Simulation summary

We ran GGA-PBE on SrFe2Si9 (space group C2/c) and found that its magnetic moment per atom is 0.0 μB per atom.

As measured, CdS (F-43m) at ambient pressure has a volume of 24.81 Å³/atom (diffraction). When CdS (cadmium(II) sulfide) (space group P6_3mc) (under an applied pressure of 1 GPa) is calculated with GGA-PBE, the mean atomic volume is 26 Å³/atom.

We ran r²SCAN on ZrNiSn (zirconium nickel stannide) (space group P-62m) (in the ZrNiAl lattice) and found that its average DOS within approximately ±0.2 eV of the Fermi level is 0.772 states/eV per atom.

When a sheet of SbNbSe4 (+0.75% biaxial strain in its plane) is calculated with GGA-PBE, the mean nearest-neighbour distance is 2.642 Å, the distance between the outermost atomic planes is 3.110 Å, the shortest Nb–neighbor distance in the first coordination shell is 2.588 Å and the maximum distance from Nb to its first-shell neighbors is 2.645 Å.

We ran GGA-PBEsol on FeRhPtAl (space group Pmmm) and found that its a is 3.384 Å, its cell length b is 3.995 Å, its cell parameter along the c axis is 3.996 Å, its crystal density is 11.70 g cm⁻³, its mean nearest-neighbour distance is 2.618 Å and its shortest Pt–neighbor distance in the first coordination shell is 2.618 Å.

When Hf3Si3N8 (space group R3) is calculated with GGA-PBEsol, the calculated direct band gap is 2.721 eV.

As measured, BN (P-6m2) has an optical gap of 6.04 eV (deep-UV cryogenic micro-photoluminescence of the exciton). We ran GW (G0W0@PBE) on BN (boron nitride) (space group P-6m2) and found that its calculated band gap is 6.0 eV.

When Sr2MgWO6 (strontium magnesium tungstate) (space group Fm-3m) (+3.6% (001) biaxial strain) is calculated with r²SCAN, the ΔE vs. the undeformed cell is 25.34 meV per atom and the average in-plane stress (σ_xx + σ_yy)/2 (tensile > 0) is 8.665 GPa.

When WVN2 (space group P3m1) is calculated with LAK, the N(E_F) is 0.328 states/eV per atom.

We ran GGA-PBEsol on CoAgAl2 (space group P4/mmm) (-2.4% biaxial strain in the (001) plane) and found that its magnetic moment per atom is 0.1 μB per atom.

When Sr2TiSnO6 (space group I4/m) (under an applied pressure of 4 GPa) is calculated with GGA-PBE (remark: without LO-TO splitting), the highest-frequency Γ mode without LO–TO splitting is 781 cm^-1.

When B2 TiZn (space group Pm-3m) (+0.8% biaxial strain in the (001) plane) is calculated with WC (remark: without LO-TO splitting), the highest-frequency Γ mode without LO–TO splitting is 230 cm^-1.

We ran DFT-LDA on VSnSe4 (space group P2/m) (+3.6% uniaxial strain along [001]) and found that its average DOS within approximately ±0.2 eV of the Fermi level is 0.584 states/eV per atom, its degree of spin polarisation around E_F is 1.36 % and its maximum site-projected spin moment is 0.229 Bohr magnetons.

We ran optB88-vdW on Zn5Hg2SeTe6 (space group Imm2) (in the Cd5Hg2SeTe6 lattice) and found that its calculated band gap is 0.0 eV.

We ran MS2 on delta-niobium mononitride (remark: doubtful) and found that its average DOS within approximately ±0.2 eV of the Fermi level is 0.431 states/eV per atom.

We ran DFT-LDA on LiNiOS (space group P3m1) and found that its calculated band gap is 0.0 eV.